Q: What does HSE06+D3(BJ) give for sodium bifluoride in R-3m?
A: The calculated VBM–CBM gap is 9.29 eV.

Q: What does PBE0@PBE give for lead bromochloride in P4/nmm?
A: The calculated VBM–CBM gap is 4.13 eV.

Task: estimate the HSE06@PBE result for As1 B3 Sb2 in Imm2.
Answer: calculated VBM–CBM gap 1.24 eV

Task: estimate the r2SCANh result for In1 N2 Sc1 in P-4m2 (uniaxial strain ε = +1.2% along [001]).
Answer: calculated VBM–CBM gap 2.30 eV

Q: What does GW (G0W0@PBE) give for titanium orthosilicate in I-4m2?
A: The calculated VBM–CBM gap is 4.08 eV.

Q: What does WC give for C2 K2 Pt1 in P-3m1?
A: The calculated VBM–CBM gap is 0.92 eV.

Task: estimate the DFT (PBEsol) result for La1 S2 Y1 in P4/mmm.
Answer: calculated VBM–CBM gap 0.00 eV

Task: estimate the DFT (PBEsol) result for LiCoSe2 in R-3m.
Answer: calculated VBM–CBM gap 0.37 eV

Q: What does PBE0@PBE give for KI in Fm-3m (on the lattice of RbI)?
A: The calculated VBM–CBM gap is 5.42 eV.
As measured, unstrained KI (rocksalt, Fm-3m) has a band gap of 6.0 eV.

Q: What does HSE06 hybrid DFT give for graphite (carbon) in P63/mmc ((0001) in-plane biaxial strain of +1.2%)?
A: The calculated VBM–CBM gap is 0.00 eV.
Measurements on unstrained C (graphite, P63/mmc) find a band gap of 0.0 eV (0 K).

Q: What does r2SCAN meta-GGA give for rock-salt zirconium carbide (under 2 GPa)?
A: The calculated VBM–CBM gap is 0.00 eV.

Task: estimate the DFT-LDA result for K2NiF4-type barium orthostannate.
Answer: calculated VBM–CBM gap 3.01 eV

Q: What does HSE06@PBE give for Al1 B2 N3 in I-4m2?
A: The calculated VBM–CBM gap is 4.55 eV.

Task: estimate the HSEsol result for Al2 N1 P1 in R3m (-2.4% (0001) biaxial strain, out-of-plane dimension fixed).
Answer: calculated VBM–CBM gap 0.00 eV

Q: What does GW (G0W0@PBE) give for cubic boron arsenide (+3% (001) biaxial strain, out-of-plane dimension fixed)?
A: The calculated VBM–CBM gap is 1.35 eV.
Experiment gives unstrained BAs (cubic (zinc blende), F-43m) a band gap of 1.82 eV (single crystal, 300 K, UV-visible absorption).

Q: What does DFT (PBEsol) give for Be1 Li1 Sb1 in P4/nmm?
A: The calculated VBM–CBM gap is 0.61 eV.

Q: What does DFT (PBEsol) give for rhombohedral aluminum carbide ((0001) in-plane biaxial strain of +0.5%)?
A: The calculated VBM–CBM gap is 1.25 eV.
Experiment gives unstrained Al4C3 (R-3m) a band gap of 2.3 eV (single crystal, optical absorption).

Q: What does DFT-LDA give for tin dioxide in P-3m1?
A: The calculated VBM–CBM gap is 2.05 eV.
In the lab, SnO2 (P42/mnm) shows an optical gap of 3.63 eV (powder, diffuse reflectance).

Task: estimate the DFT (PBE) result for As2 B1 Ga1 in P-4m2 ((001) in-plane biaxial strain of +2.4%).
Answer: calculated VBM–CBM gap 0.51 eV

Task: estimate the DFT (PBE) result for rubidium in Fm-3m.
Answer: calculated VBM–CBM gap 0.00 eV
When Rb (phase not stated) is measured, the band gap is 0 eV (a metal, no gap).

Task: estimate the DFT (PBEsol) result for Br1 K1 S3 in R3m.
Answer: calculated VBM–CBM gap 1.43 eV

Q: What does HSE06 hybrid DFT give for marcasite-type ruthenium diarsenide?
A: The calculated VBM–CBM gap is 1.08 eV.
In experiments on it, the optical gap is 0.8 eV (300 K, direct, approximate).

Task: estimate the DFT (PBEsol) result for gallium nitride ((0001) in-plane biaxial strain of -1.5%).
Answer: calculated VBM–CBM gap 1.94 eV
Experimentally, unstrained GaN (wurtzite, P63mc) has a band gap of 3.5 eV (300 K).

Task: estimate the WC result for rutile rhodium dioxide.
Answer: calculated VBM–CBM gap 0.00 eV

Task: estimate the HSE06@PBE result for cubic cadmium sulfide in F-43m.
Answer: calculated VBM–CBM gap 2.04 eV
As measured, CdS (F-43m) has a band gap of 2.5 eV (cubic, direct).

Task: estimate the HSEsol result for CaSn2Sb2 in P-3m1 (on the lattice of CaZn2Sb2).
Answer: calculated VBM–CBM gap 0.00 eV

Q: What does DFT (PBEsol) give for L12 TiAl3 in Pm-3m?
A: The calculated VBM–CBM gap is 0.00 eV.
Experiment gives TiAl3 (phase not stated) a band gap of 0 eV (metallic, no gap).

Task: estimate the PBE0 result for Cu1 Li2 Sb1 in F-43m (uniaxial strain ε = +2% along [111]).
Answer: calculated VBM–CBM gap 1.39 eV

Task: estimate the GW (G0W0@PBE) result for wurtzite magnesium oxide in P63mc.
Answer: calculated VBM–CBM gap 5.66 eV
When MgO (magnesia, Fm-3m) is measured, the band gap is 7.8 eV.

Q: What does DFT (PBE) give for LaCdGe in P63/mmc (on the lattice of LaAuGe)?
A: The calculated VBM–CBM gap is 0.00 eV.

Task: estimate the PBE+D3(BJ) result for gallium phosphide.
Answer: calculated VBM–CBM gap 1.59 eV
In experiments on GaP (F-43m), the band gap is 2.34 eV (zinc blende, 10 K).

Q: What does DFT (PBEsol) give for AuIn2 in Fm-3m (+3% biaxial strain in the (111) plane)?
A: The calculated VBM–CBM gap is 0.00 eV.
When unstrained AuIn2 (Fm-3m) is measured, the band gap is 0 eV (a metal, no gap).